CGe in R-3m, rhombohedral | HSE06@PBE | calculated E_gap 1.13 eV
vacancy-ordered double perovskite Cs2PbCl6 in Fm-3m | HSE06@PBE | calculated E_gap 2.57 eV
antifluorite Na2Te | HSE06@PBE | calculated E_gap 2.82 eV
BeTe in F-43m, cubic | PBE+D3 | calculated E_gap 3.01 eV [expt.: band gap 2.7 eV (zincblende)]
AuGeLa in P63mc, hexagonal, (0001) biaxial strain, ε∥ = +1.5%, ε⊥ = 0 | r²SCAN+SOC | calculated E_gap 0.00 eV
pyrite-type RuS2 | DFT-PBEsol | calculated E_gap 0.50 eV [expt.: band gap 1.3 eV (pyrite, indirect, approximate, optical absorption)]
MgSe2Zn in P3m1, trigonal | DFT-PBEsol | calculated E_gap 1.57 eV
rock-salt HRb in Fm-3m, cubic | AM05 | calculated E_gap 2.84 eV [expt.: band gap 4.91 eV (powder, optical transmission)]
AgInSe2 in R-3m | r²SCAN+D4 | calculated E_gap 0.00 eV [expt.: AgInSe2 (chalcopyrite, I-42d): band gap 1.24 eV (direct)]
α-KHF2 in I4/mcm, at 4 GPa | HSE06@PBE | calculated E_gap 9.90 eV
TaV in Pm-3m, cubic | optB88-vdW | calculated E_gap 0.00 eV
ScGaN2 in R-3m | GW (G₀W₀@PBEsol) | calculated E_gap 2.64 eV